| Formula | Symmetry | System | lab value | Method | Remark | Result |
|---|---|---|---|---|---|---|
| wurtzite MgTe | No. 186 | - | a = 4.53, c = 7.36 Å (wurtzite (B4)) | SCAN | - | a 4.575 angstrom; length of lattice vector c 7.424 angstrom |
| Heusler Co₂SnTi | - | - | volume 13.96 Å³/atom (diffraction) | r2SCAN+rVV10 | - | volume 13.8 Å3/atom |
| CoTiO3 | R-3 | - | highest zone-centre phonon 693 cm⁻¹ (ilmenite, single crystal, 300 K, polarized Raman scattering) | LAK | without LO-TO splitting | ω_max(Γ) 680 cm^-1 |
| rubidium copper zirconium sulfide RbCuZrS₃ | No. 63 | - | - | revPBE+D3 | - | heat of formation -1.32 eV per atom |
| CaC2-type C₂Lu | - | - | - | DFT-r2SCAN | - | cohesive energy (E_c) 6.81 eV per atom |
| geikielite (MgO₃Ti) | No. 148 | - | - | vdW-DF2 | - | aggregate shear modulus 81.8 GPa; polycrystalline Young's modulus E 208 GPa; Poisson's ratio (polycrystalline average) 0.273; c11 300 GPa; c12 121 GPa; c13 74.3 GPa |
| palladium selenide PdSe | No. 135 | - | a = 11.565, c = 6.998 Å | r2SCAN+D3 | - | a 11.628 angstrom; length of lattice vector c 7.010 angstrom |
| AlB2-type B₂Hf | - | - | bulk modulus 210 GPa (298 K, derived from measured Young's and shear moduli; common value for TiB2, ZrB2 and B2Hf) | revTPSS | - | bulk modulus B_0 267 GPa |
| α-Dy₂S₃ | - | - | volume 21.38 Å³/atom (diffraction) | r2SCAN+rVV10 | - | volume 21.2 Å3/atom |
| C14 Mn₂Sc | No. 194 | based on the r2SCAN crystal structure | - | RPA | from α-Mn | heat of formation -0.11 eV per atom |
| Na₆OS₈Si₃ | No. 14 | based on the r2SCAN crystal structure | Na6OS8Si3 (monoclinic): band gap 3.57 eV | DFT-HSE06 | - | calculated band gap E_g 4.59 eV |
| B3 AlSb | - | - | C44 40.8 GPa | BLYP | - | c33 70.6 GPa; c44 36.4 GPa; c66 36.4 GPa |
| pyrite-type SiAs2 | Pa-3 | - | volume 18.21 Å³/atom (diffraction) | HSE06+D3 | - | volume 17.4 Å3/atom |
| Tl3AsSe3 | R3m | - | volume 28.50 Å³/atom (diffraction) | OFR2 | - | volume 28.5 Å3/atom |
| BaOSZn | No. 63 | - | a = 3.962, b = 12.854, c = 6.117 Å (240 K, diffraction, on the paper's own axes) | DFT (LDA) | - | a 3.869 angstrom; b-axis length 12.601 angstrom; length of lattice vector c 5.979 angstrom |
| barium bismuth indium selenide Ba₂BiInSe₅ | No. 36 | - | volume 30.29 Å³/atom (293 K, diffraction) | PBE+D3 | - | volume 29.9 Å3/atom |
| V | No. 229 | - | - | DFT-PBE | - | net spin moment 0.00 μB per atom |
| gadolinium gallium oxide Gd₃Ga₅O₁₂ | No. 230 | - | - | B3LYP | in its own antiferromagnetic order | net spin moment 0.00 μB per atom |
| orthorhombic α-CCuNS | - | based on the r2SCAN crystal structure | CCuNS (phase not stated): band gap 3.4 eV (p-type) | B3LYP | - | calculated band gap E_g 4.02 eV |
| europium bismuth tungsten oxide EuBiW₂O₉ | No. 62 | - | volume 13.99 Å³/atom (293 K, diffraction) | DFT-r2SCAN | - | volume 14.1 Å3/atom |
| chalcopyrite GeP₂Zn | No. 122 | - | bulk modulus 79 GPa (energy-dispersive x-ray diffraction in a diamond anvil cell) | DFT-r2SCAN | - | bulk modulus B_0 86 GPa |
| Mg2Pb | Fm-3m | - | bulk modulus 38.6 GPa | PET-OMat, Reuss's bound at 300 K, on a structure that the potential relaxed and DFT didn't | - | bulk modulus B_0 35 GPa |
| orthorhombic S₃Sb₂ | - | - | band gap 1.7 eV (orthorhombic stibnite, single crystal, optical absorption) | rVV10 | - | calculated band gap E_g 1.20 eV |
| lithium fluoride LiF | No. 225 | - | shear modulus 48.46 GPa (rock salt, 297 K, adiabatic, Hill average from single-crystal constants, resonance), Young's modulus 116 GPa (cubic, polycrystal, 293 K), Poisson's ratio 0.216 (isotropic average of measured elastic constants), C11 112 GPa (rocksalt), C12 43.3 GPa (rock-salt) | rev-vdW-DF2 | - | aggregate shear modulus 51.9 GPa; polycrystalline Young's modulus E 125 GPa; Poisson's ratio (polycrystalline average) 0.204; c11 123 GPa; c12 44.0 GPa; c13 44.0 GPa |
| wurtz-stannite Cu₂MgS₄Si | - | - | volume 18.83 Å³/atom (293 K, diffraction) | rVV10 | - | volume 19.2 Å3/atom |
| inverse spinel Fe₂NiO₄ | No. 74 | - | Fe2NiO4 (inverse spinel, Fd-3m): saturation moment per atom 0.329 μB (0 K) | rev-vdW-DF2 | - | net spin moment 0.28 μB per atom |
| cerium silicide CeSi | No. 62 | - | - | PBE+D3 | - | heat of formation -0.65 eV per atom |
| hcp Lu | - | - | - | PBE0 | - | spin magnetic moment of Lu 0.37 μB |
| zinc-blende BP | F-43m | on the r2SCAN structure | band gap 2.0 eV (300 K) | r2SCAN0 | - | calculated band gap E_g 2.72 eV |
| alpha-AlBO₄Pb | - | - | - | revPBE | - | c33 113 GPa; c44 67.6 GPa; c66 48.5 GPa |
| palladosilicide (Pd₂Si) | - | - | formation enthalpy -240.2 kJ/mol | DFT-PBE | - | heat of formation -0.69 eV per atom |
| gallium tin sulfide Ga₂Sn₂S₅ | No. 33 | - | - | B3LYP | - | heat of formation -0.68 eV per atom |